First-principles data

According to r²SCAN, tetragonal HfIn<sub>4</sub>Sc<sub>3</sub> [I4/mmm, no. 139] (remark: without LO-TO splitting) has a top optical phonon of 254 cm⁻¹.

According to HSE06, cubic AgPtScZn [F-43m, no. 216] (remark: without LO-TO splitting) has a top optical phonon of 235 cm⁻¹.

According to r²SCAN+D3(BJ), N2O [Pnma] (remark: without LO-TO splitting) has a top optical phonon of 2336 cm⁻¹.

According to PET-MAD-S 1.6 (machine-learned potential), rhombohedral Cu<sub>3</sub>PtTa<sub>2</sub> [R-3m, no. 166] (using the Ta<sub>2</sub>PtAl<sub>3</sub> cell parameters) (remark: without LO-TO splitting) has a top optical phonon of 294 cm⁻¹.

At the r²SCAN level, orthorhombic Au<sub>4</sub>Rb<sub>4</sub>SSe<sub>2</sub>Te [Imm2, no. 44] (at p = 2 GPa) (remark: without LO-TO splitting) shows a top optical phonon of 334 cm⁻¹.

According to PBEsol, rhombohedral BaRhZn<sub>2</sub> [R-3m, no. 166] (remark: without LO-TO splitting) has a top optical phonon of 204 cm⁻¹.

According to r²SCAN, tetragonal AlBGa<sub>2</sub>P<sub>4</sub> [I-42m, no. 121] (remark: without LO-TO splitting) has a top optical phonon of 638 cm⁻¹.

At the r²SCAN level, fct CoPt (remark: without LO-TO splitting) shows a top optical phonon of 207 cm⁻¹.

According to MACE-MPA-0 (machine-learned potential), SnPbSi [P-3m1] (on the lattice of SnGeSi) (remark: without LO-TO splitting) has a top optical phonon of 422 cm⁻¹.

At the HSE06 level, CN [Pnnm] (-0.5% uniaxial strain along [010]) (remark: without LO-TO splitting) shows a top optical phonon of 1402 cm⁻¹. Experiment gives unstrained CN (Pbca) a highest zone-centre phonon of 2340 cm⁻¹ (20 K, Raman spectroscopy).

According to r²SCAN, orthorhombic CHf<sub>3</sub>N<sub>2</sub> [Immm, no. 71] (remark: without LO-TO splitting) has a top optical phonon of 618 cm⁻¹.

According to r²SCAN, rhombohedral Ga<sub>2</sub>HfMgO<sub>6</sub> [R3, no. 146] (ε_[11-20] = +2.4%, uniaxial) (remark: without LO-TO splitting) has a top optical phonon of 683 cm⁻¹.

At the SevenNet-l3i5 (machine-learned potential) level, rhombohedral Ni<sub>5</sub>Pd [R32, no. 155] (remark: without LO-TO splitting) shows a top optical phonon of 279 cm⁻¹.

At the r²SCAN+D3(BJ)-ATM level, orthorhombic O<sub>3</sub>ScY [Imma, no. 74] (at p = 15 GPa) (remark: without LO-TO splitting) shows a top optical phonon of 791 cm⁻¹.

According to MACE-MPA-0+D3(BJ) (machine-learned potential), trigonal S<sub>5</sub>SeSn<sub>2</sub>Zr [P3m1, no. 156] (using the TiSn<sub>2</sub>S<sub>5</sub>Se cell parameters) (remark: without LO-TO splitting) has a top optical phonon of 359 cm⁻¹.

At the PBEsol level, tetragonal Ni<sub>2</sub>P<sub>2</sub>Zr [I4/mmm, no. 139] (ε<sub>biax</sub> = +1% in the (100) plane, all other strains zero) (remark: without LO-TO splitting) shows a top optical phonon of 414 cm⁻¹.

According to PBEsol, tetragonal Ge<sub>2</sub>NbSb<sub>2</sub>Zr [P4mm, no. 99] (-1% (001) biaxial strain) (remark: without LO-TO splitting) has a top optical phonon of 246 cm⁻¹.

According to r²SCAN, orthorhombic GaSe<sub>2</sub>Y<sub>3</sub> [Immm, no. 71] (+1% (001) biaxial strain) (remark: without LO-TO splitting) has a top optical phonon of 205 cm⁻¹.

According to PBEsol, CaNi2Cd [R-3m] (remark: without LO-TO splitting) has a top optical phonon of 249 cm⁻¹.

At the r²SCAN level, Cs3TeO4F [P-43m] (+3% biaxial strain in the (111) plane, other dimensions held) (remark: without LO-TO splitting) shows a top optical phonon of 782 cm⁻¹.

According to PBEsol, orthorhombic FeV<sub>2</sub>Zn<sub>5</sub> [C222, no. 21] (using the V<sub>2</sub>AlZn<sub>5</sub> cell parameters) (remark: doubtful; without LO-TO splitting) has a top optical phonon of 251 cm⁻¹.

According to HSE06, rhombohedral KNbO3 [R3m] (remark: without LO-TO splitting) has a top optical phonon of 617 cm⁻¹. As measured, it has a highest zone-centre phonon of 600 cm⁻¹ (A1(TO) frequency).

According to r²SCAN, rhombohedral Au<sub>6</sub>Nb<sub>2</sub>Ta [R-3m, no. 166] (at p = 8 GPa) (remark: without LO-TO splitting) has a top optical phonon of 201 cm⁻¹.

At the PET-MAD-S 1.6 (machine-learned potential) level, MnP-type PtSi (shear strain of +4.5% between the [010] and [100] directions) (remark: without LO-TO splitting) shows a top optical phonon of 384 cm⁻¹.